Calculated properties

Pb5S2Se3 (C2/m); HSE06 hybrid DFT; calculated largest Eg near the Fermi energy 0.790 eV; calculated energy gap between occupied and unoccupied states 0.790 eV
wurtzite zinc monoxide, tellurium incorporated on the zinc sublattice, 1 of 18 replaced; r2SCAN+SOC; calculated largest Eg near the Fermi energy 1.018 eV; calculated energy gap between occupied and unoccupied states 0.480 eV; vs measured: undoped ZnO (P63mc): band gap 3.2 eV (300 K)
ZrSnS4, sheet; DFT (PBEsol); calculated largest Eg near the Fermi energy 1.280 eV; calculated energy gap between occupied and unoccupied states 1.280 eV
Na3TeH (#194), arsenic incorporated on the tellurium sublattice, 1 of 6 replaced; r2SCAN meta-GGA; calculated largest Eg near the Fermi energy 2.489 eV; calculated energy gap between occupied and unoccupied states 0.000 eV
Ca3GeS4 (Pmm2), Te substituting for S (next to 2 Ca and 4 Ge), 1 in 16; B3PW91; calculated largest Eg near the Fermi energy 2.080 eV; calculated energy gap between occupied and unoccupied states 2.080 eV
Rb2ZrF6 (rubidium hexafluorozirconate) (#164), oxygen incorporated on the fluorine sublattice, 1 of 18 replaced; HSE06 hybrid DFT; calculated largest Eg near the Fermi energy 3.706 eV; calculated energy gap between occupied and unoccupied states 3.706 eV; total spin magnetic moment of the cell 1 Bohr magnetons; highest spin moment of any atom 0.871 Bohr magnetons
Ruddlesden–Popper Ca3Mn2O7 (#36); DSH (remark: not the ground state); calculated largest Eg near the Fermi energy 1.943 eV; calculated energy gap between occupied and unoccupied states 1.943 eV; highest spin moment of any atom 2.942 Bohr magnetons; vs measured: band gap 1.29 eV (polycrystal, 295 K, diffuse reflectance)
InSiTe3 (#162); HISS; calculated largest Eg near the Fermi energy 1.265 eV; calculated energy gap between occupied and unoccupied states 1.265 eV
InSnI3 (#63), chlorine incorporated on the iodine sublattice (site 2 of 2), 1 of 18 replaced; HSE06 hybrid DFT; calculated largest Eg near the Fermi energy 2.289 eV; calculated energy gap between occupied and unoccupied states 2.289 eV
Si2N2O (disilicon dinitride oxide) (#36); DFT-LDA; calculated largest Eg near the Fermi energy 4.905 eV; calculated energy gap between occupied and unoccupied states 4.905 eV
LaYO3 (lanthanum yttriate) (#187); DFT (PBEsol); calculated largest Eg near the Fermi energy 1.759 eV; calculated energy gap between occupied and unoccupied states 1.759 eV
In2AlN3 (#146), arsenic incorporated on the nitrogen sublattice (site 2 of 4), 1 of 24 replaced; r2SCAN+D4; calculated largest Eg near the Fermi energy 0.624 eV; calculated energy gap between occupied and unoccupied states 0.624 eV
K3B6O10Cl (KBOC) (#160); HSE06+SOC; calculated largest Eg near the Fermi energy 6.920 eV; calculated energy gap between occupied and unoccupied states 6.920 eV
BiSAt (#11), bromine incorporated on the astatine sublattice, 1 of 8 replaced; HSE06+D3(BJ); calculated largest Eg near the Fermi energy 1.920 eV; calculated energy gap between occupied and unoccupied states 1.920 eV
InGaP2 (#115); HSE06 hybrid DFT (remark: doubtful: the cell may not be fully relaxed); calculated largest Eg near the Fermi energy 1.880 eV; calculated energy gap between occupied and unoccupied states 1.880 eV; vs measured: InGaP2 (phase not stated): band gap 1.86 eV (lattice-matched to GaAs; varies with ordering)
Bi2O2Te (bismuth oxytelluride) (#139), antimony incorporated on the bismuth sublattice, 25% Sb-doped; r2SCAN meta-GGA; calculated largest Eg near the Fermi energy 0.240 eV; calculated energy gap between occupied and unoccupied states 0.240 eV
In8Te3Se4S (#156), bismuth incorporated on the selenium sublattice (site 3 of 4), 1 of 12 replaced; HSE06+D3(BJ) (remark: doubtful); calculated largest Eg near the Fermi energy 0.461 eV; total spin magnetic moment of the cell 1 Bohr magnetons
Ca2SnO4 (Pbam), Zr substituting for Sn, 1 in 4; HSE06 hybrid DFT; calculated largest Eg near the Fermi energy 4.605 eV; calculated energy gap between occupied and unoccupied states 4.605 eV; vs measured: undoped Ca2SnO4 (Pbam): band gap 5.05 eV
RbScIn2Cl6 (#146), neutral scandium-on-indium antisite defect (site 2 of 2), 40-atom supercell; HSE06 hybrid DFT; calculated largest Eg near the Fermi energy 3.049 eV; calculated energy gap between occupied and unoccupied states 0.000 eV; total spin magnetic moment of the cell 2 Bohr magnetons; highest spin moment of any atom 0.553 Bohr magnetons
RaB2PbO6 (#148), neutral oxygen self-interstitial, 40-atom supercell; B3LYP (remark: doubtful); calculated largest Eg near the Fermi energy 1.973 eV
Mo4SSeTe6 (#8), neutral selenium-on-tellurium antisite defect (site 3 of 6), 24-atom supercell; GW (G0W0@PBEsol); calculated largest Eg near the Fermi energy 0.742 eV; calculated energy gap between occupied and unoccupied states 0.742 eV
SnSi2As4 (P-42m); HSE06 hybrid DFT; calculated largest Eg near the Fermi energy 0.308 eV; calculated energy gap between occupied and unoccupied states 0.308 eV
Ga2Al3As3Sb2 (#44), neutral aluminum-on-gallium antisite defect (next to 4 As), 30-atom supercell; PBE0; calculated largest Eg near the Fermi energy 2.096 eV; calculated energy gap between occupied and unoccupied states 2.096 eV
Ba2WO5 (#62), calcium incorporated on the tungsten sublattice, 1 of 4 replaced; HSE06 hybrid DFT; calculated largest Eg near the Fermi energy 2.034 eV; calculated energy gap between occupied and unoccupied states 1.476 eV; total spin magnetic moment of the cell 2 Bohr magnetons; highest spin moment of any atom 0.831 Bohr magnetons; vs measured: undoped Ba2WO5 (Pnma): band gap 3.9 eV (powder, UV-vis diffuse reflectance)
CuInW2O8 (P2); HSE06 hybrid DFT; calculated largest Eg near the Fermi energy 1.961 eV; calculated energy gap between occupied and unoccupied states 1.961 eV
Ga6P3As2Sb (#6); HSE06 hybrid DFT; calculated largest Eg near the Fermi energy 1.217 eV; calculated energy gap between occupied and unoccupied states 1.217 eV
SnPt2S2Se4 (#12); HSE06 hybrid DFT; calculated largest Eg near the Fermi energy 1.042 eV; calculated energy gap between occupied and unoccupied states 1.042 eV
MnBiVO5 (#1); DD-PBE0; calculated largest Eg near the Fermi energy 3.361 eV; calculated energy gap between occupied and unoccupied states 3.361 eV; highest spin moment of any atom 4.343 Bohr magnetons; vs measured: MnBiVO5 (P-1): band gap 1.8 eV (powder, diffuse reflectance)
RbLaTl2I6 (#146); DD-RSH-CAM; calculated largest Eg near the Fermi energy 4.725 eV; calculated energy gap between occupied and unoccupied states 4.725 eV
TaIrO4 (C2/m), neutral Ir-on-Ta antisite, 48-atom cell; r2SCAN meta-GGA (remark: doubtful: the moment doesn't fit the electron count, so bands are partly filled on this k-mesh); calculated largest Eg near the Fermi energy 0.356 eV; calculated energy gap between occupied and unoccupied states 0.000 eV
ScMnAlS4 (#74), neutral vacancy on the scandium sublattice, 28-atom supercell; HSE06 hybrid DFT; calculated largest Eg near the Fermi energy 0.634 eV; calculated energy gap between occupied and unoccupied states 0.000 eV; total spin magnetic moment of the cell 0.999 Bohr magnetons; highest spin moment of any atom 4.327 Bohr magnetons
skippenite (Bi2Se2Te) (R-3m), P substituting for Te, 1 in 7; PBEsol+D3(BJ); calculated largest Eg near the Fermi energy 0.629 eV; calculated energy gap between occupied and unoccupied states 0.000 eV; vs measured: undoped Bi2Se2Te (alloy, R-3m): band gap 0.25 eV (ARPES at 10-80 K)